Calculated properties

| compound | symmetry | method | volume [Å³/atom] | experimental value |
|---|---|---|---|---|
| tetragonal CsPb2BrF4 | P4/mmm | r2SCAN+rVV10 | 22 | - |
| orthorhombic Na2Ca2(CO3)3 | Amm2 | PBE | 13 | volume = 12.12 Å³/atom (diffraction) |
| Na2TcI6 | R-3 | r2SCAN+rVV10 | 36 | - |
| orthorhombic KLaThTe4 | I212121 | r2SCAN+rVV10 | 33 | - |
| monoclinic La2ZrTiO6 | P21/c | r²SCAN | 13 | - |
| orthorhombic TlHgI3 | Pnma | r2SCAN+rVV10 | 38 | - |
| monoclinic Fe2InCrSe6 | P21/m | r²SCAN | 25 | - |
| Cs4PdSn4 | P42/nmc | PBE | 45 | - |
| hexagonal BaCo2Ga6Al3 | P6/mmm | r²SCAN | 17 | - |
| cubic Sr2HfSiO6 | Fm-3m | r²SCAN | 12 | - |
| trigonal CuMnWCl6 | P3 | r2SCAN+U | 24 | - |
| orthorhombic K2PdAs2 | Cmcm | r²SCAN | 29 | - |
| orthorhombic MnCu | Pmna | r²SCAN | 13 | - |
| orthorhombic Mn2SiO4 | Pnma | r²SCAN | 12 | volume = 11.62 Å³/atom (diffraction) |
| rhombohedral Eu3Cu2P2N | R-3m | PBE | 19 | - |
| CsAuSe3 | C2/c | vdW-DF3-opt2 | 31 | volume = 31.67 Å³/atom (diffraction) |